DFT results

PBE gives Ti2CGe MAX phase (space group P63/mmc) an atomic volume of 13.4 Å^3/atom.

PBEsol gives palladium (space group Fm3̄m) an atomic volume of 14.5 Å^3/atom. When Pd (Fm-3m) is measured, the volume is 14.75 Å³/atom (diffraction).

PBE+D3(BJ) predicts that NaAlSi (space group P4/nmm) (-2% biaxial strain parallel to (001)) has an atomic volume of 19.4 Å^3/atom. Measurements on unstrained NaAlSi (P4/nmm) find a volume of 21.03 Å³/atom (diffraction).

PBE gives Na2Te (space group Fm-3m) an atomic volume of 33.0 Å^3/atom. In experiments on it, the volume is 32.60 Å³/atom (diffraction).